First-principles data

We ran DFT (r2SCAN) on a neutral oxygen monovacancy in BiAl(BO3)2 (C2) and found that its change of the net moment by a vacancy is 0.00 μB. When PdAu2Se (Cmcm) is calculated with DFT (r2SCAN), the net magnetic moment is 0.00 μB/atom. When B2 CoGa (Pm-3m) is calculated with DFT (r2SCAN), the volume is 11.7 Å³/atom. Experimentally, CoGa (Pm-3m) has a volume of 11.98 Å³/atom (diffraction). When In2Ti2O7 (C2/m) (ion: H, by: interstitial, directions: 3) is calculated with a search for hops corrected in HSE06 (with a learned potential, which alone relaxed some or all structures), the migration barrier for interstitial H in all three directions, by HSE06 is 0.856 eV. We ran DFT (r2SCAN) on Li3As (P63/mmc) and found that its net magnetic moment is 0.00 μB/atom. We ran r²SCAN+U on cassiterite (SnO2) and found that its net magnetic moment is 0.00 μB/atom. When Mg2TeO5 (Cmcm) is calculated with hybrid DFT (HSE06), the calculated least direct gap is 4.17 eV and the calculated band gap with spin-orbit coupling is 4.17 eV. We ran DFT (r2SCAN) on CsCuZrS3 (Cmcm) and found that its electronic permittivity by r2SCAN is 7.00. We ran DFT (r2SCAN) on Sr3MnTi2O9 (P4/mmm) and found that its density is 5.32 g/cm³, its energy above competing phases is 16 meV/atom and its cohesive energy is 6.07 eV/atom. When Na2Zr4(NO4)(PO4)5 (C2) (treated as non-magnetic) is calculated with hybrid DFT (HSE06), the volume is 13.9 Å³/atom. When NdZnSbO (P4/nmm) is calculated with hybrid DFT (HSE06), the density is 6.91 g/cm³ and the energy above competing phases is -54 meV/atom. We ran DFT (r2SCAN) on Ba16CrGe16Si15 (R3) and found that its density is 4.95 g/cm³, its energy above competing phases is 70 meV/atom, its cohesive energy is 3.98 eV/atom and its states at Fermi level is 0.15 per eV per atom.